First-principles data

Calculations on trigonal GaBBi₂ (P3m1) (biaxially strained by +0.8% in the (0001) plane) with PBE yield a DOS near EF (about ±0.2 eV) of 0.229 states/eV per atom and an average of the two in-plane principal stresses (tension taken as positive) of 0.734 GPa.

Calculations on hexagonal SnGe (P6₃mc) with rSCAN yield a DOS near EF (about ±0.2 eV) of 0.018 states/eV per atom.

Calculations on Mg7Li (P-6m2) (-1.5% biaxial strain in the (0001) plane) with SCAN yield a DOS near EF (about ±0.2 eV) of 0.357 states/eV per atom.

With PBEsol, we obtain for monoclinic CoNiSi₂ (P2₁) (-3% axial strain along [100] at fixed cross-section) a DOS near EF (about ±0.2 eV) of 0.384 states/eV per atom, an elastic strain energy of 11.75 meV/atom and a σ (uniaxial, tension positive) of -12.06 GPa.

With r2SCAN, we obtain for Ta2Ge (P-3m1) a DOS near EF (about ±0.2 eV) of 0.388 states/eV per atom and a mean Fermi speed of 3.895 10⁵ m/s.

Calculations on BiAlPAs (R3m) (on the lattice of InAlPAs) with PBEsol yield a DOS near EF (about ±0.2 eV) of 0.311 states/eV per atom.

With PW91, we obtain for an isolated sheet of TiSe₂ (+2.4% equibiaxial in-plane strain) a DOS near EF (about ±0.2 eV) of 0.210 states/eV per atom, an elastic strain energy of 7.182 meV/atom and an average in-plane stress σ2D (+ tensile, − compressive) of 1.677 N/m.

With r2SCAN+rVV10, we obtain for rhombohedral GeSb₂S₄ (R3̄m) ((0001) plane strained biaxially by +1%, remaining dimensions unchanged) a DOS near EF (about ±0.2 eV) of 0.372 states/eV per atom, an elastic strain energy of 2.317 meV/atom and an average of the two in-plane principal stresses (tension taken as positive) of 1.563 GPa.

With PBEsol, we obtain for tetragonal Ba₂HfZrP₄ (P4mm) a DOS near EF (about ±0.2 eV) of 0.064 states/eV per atom.

In experiments on FePt (P4/mmm), the ordered moment is 2.8 μB (for Fe, by neutron diffraction, on a bulk sample). Calculations on L10 FePt (P4/mmm) with PW91 yield a DOS near EF (about ±0.2 eV) of 0.613 states/eV per atom, a mean Fermi speed of 5.302 10⁵ m/s, an electron spin polarization in an energy window around EF of -29.03 % and a largest atomic spin magnetic moment of 2.845 Bohr magnetons.

With PBE, we obtain for rock-salt LaAs (Fm3̄m) (+1.5% axial strain along [110] at fixed cross-section) (remark: doubtful) a DOS near EF (about ±0.2 eV) of 0.098 states/eV per atom.

With PBE, we obtain for monoclinic BaPdZnAs₂ (C2/m) a DOS near EF (about ±0.2 eV) of 0.461 states/eV per atom.